First-principles data

formula & space group & system & experimental value & method & remark & result \\
\hline
monoclinic HfTeSe & C2/m & biaxially strained by +1.5% in the (100) plane & - & r2SCAN+D3(BJ) & - & cell volume per atom 28.9 Å3/atom \\
hexagonal WTiS$_{2}$Te$_{2}$ & P$\bar{6}$m2 & - & - & r2SCAN+rVV10 & - & max. atomic spin moment m$_{s}$ 0.118 Bohr magnetons \\
tetragonal CoSrSi$_{6}$ & P4/mmm & same cell size and shape as SrCoAl$_{6}$ & - & vdW-DF2 & - & calculated band gap 0.00 eV \\
rhombohedral WHfLi$_{2}$O$_{6}$ & R$\bar{3}$ & - & - & PBEsol & - & cell volume per atom 10.7 Å3/atom \\
tetragonal HfAl$_{2}$ZnN$_{4}$ & I$\bar{4}$2m & - & - & PET-MAD-S 1.6 (machine-learned potential) & - & elastic stiffness constant C$_{44}$ 115.2 GPa; Hill-averaged Poisson ratio 0.295; longitudinal sound speed in the polycrystalline material 6.844 km/s; transverse acoustic velocity v$_{T}$ in polycrystalline form 3.690 km/s; Θ$_{D}$ (elastic) 538.5 K \\
tetragonal Al$_{2}$ScLa & P4/mmm & - & - & r2SCAN+SOC & - & cell volume per atom 23.3 Å3/atom \\
monoclinic Zn$_{3}$CdSe$_{2}$Te$_{2}$ & Pm & - & - & LDA & - & average electron effective mass 0.05 m_0 \\
orthorhombic ZnMg$_{3}$O$_{4}$ & Cmmm & biaxially strained by +1.2% in the (001) plane & - & MS1 & - & cell volume per atom 9.7 Å3/atom \\
CaCu4In & F-43m & - & - & r2SCAN & without LO-TO splitting & highest optical phonon frequency at Γ 247 1/cm \\
orthorhombic AuPdAgZr & Pmmm & - & - & PBEsol & - & bulk modulus B 149 GPa \\
ZnNiP & I4/mmm & - & - & PBEsol & - & bulk resistivity at room temperature 12.4 μΩ cm \\
KRhSe2 & R3m & -1.5% biaxial strain in the (0001) plane & - & HSE06 & without LO-TO splitting & highest optical phonon frequency at Γ 254 1/cm \\
YWO4 & Cmmm & -1% biaxial strain in the (001) plane & - & AM05 & - & density of states N(E) averaged over approximately E$_{F}$ ± 0.2 eV 0.404 states/eV per atom \\
tetragonal AuBa$_{2}$ & I4/mmm & - & - & HSE06 & without LO-TO splitting & highest optical phonon frequency at Γ 98 1/cm \\
Ta3Cr2 & R-3m & - & - & HSE06 & - & lowest ω$_{opt}$(Γ) (< 0 if imaginary) 147.0 1/cm \\
trigonal Ag$_{2}$Rh$_{3}$Sb & P$\bar{3}$m1 & - & - & SevenNet-l3i5 (machine-learned potential) & without LO-TO splitting & highest optical phonon frequency at Γ 188 1/cm \\
trigonal Ga$_{2}$Ir$_{2}$YMg & P$\bar{3}$m1 & - & - & r2SCAN & - & E$_{f}$ -0.73 eV/atom \\
Cd2Ni3Si & R-3m & - & - & LDA & - & cell volume per atom 13.0 Å3/atom \\
monoclinic Hg$_{2}$At$_{3}$Br & Cm & - & - & r2SCAN+D3(BJ) & - & crystal density 7.651 g/cm³; mean nearest-neighbour (NN) spacing 2.669 Å; a 28.48 Å; lattice parameter b 4.688 Å; cell parameter along the c axis 7.481 Å; lattice angle β of the conventional cell 105.1 degrees \\
HfZrO4 & P-4m2 & - & - & B3PW91 & - & calculated direct band gap 6.314 eV \\
orthorhombic MoVN & Imma & same cell size and shape as TiMoN & - & r2SCAN & - & bulk resistivity at room temperature 59.5 μΩ cm \\
rhombohedral Ga$_{4}$In$_{3}$P$_{6}$As & R3m & - & - & PET-OMat-S (machine-learned potential) & - & E$_{f}$ -0.30 eV/atom \\
trigonal Nb$_{2}$TiPtS$_{8}$ & P3m1 & biaxially strained by -1.2% in the (0001) plane & - & rVV10 & - & density of states N(E) averaged over approximately E$_{F}$ ± 0.4 eV 0.387 states/eV per atom; strain-induced change in total energy 3.052 meV atom⁻¹; direction-averaged in-plane stress σ$_{ip}$ (positive for tension) -2.147 GPa \\
skippenite (Bi2Se2Te) & R-3m & +1.2% shear strain between [1-100] and [11-20] & unstrained Bi2Se2Te (rhombohedral tetradymite-type, R-3m): highest zone-centre phonon = 159 cm⁻¹ (300 K, polarised micro-Raman) & GFN1-xTB (tight binding) & without LO-TO splitting & highest optical phonon frequency at Γ 208 1/cm \\